First-principles data

Compound, Symmetry, System, Functional, Volume [A^3/atom], expt.
orthorhombic Na3AlP2, #72, -, r2SCAN, 22.3, volume = 22.63 Å³/atom (diffraction)
rhombohedral Cd3ZnS2Te2, #160, -, PBEsol, 27.7, -
monoclinic Sc3BiSeTe5, #8, -, LDA, 28.5, -
monoclinic AlB3PNAs2, #8, -, HSE06, 12.6, -
monoclinic Cu4Fe2SiGeS8, #6, -, HSE06, 18.7, -
orthorhombic Ba4SeS2Te, #47, uniaxial [001] strain of +1.5%, PBEsol, 35.5, -
CaAl2B2O7, R32, -, r2SCAN, 13.1, -
tetragonal In5AsSb4, #82, -, r2SCAN, 33.8, -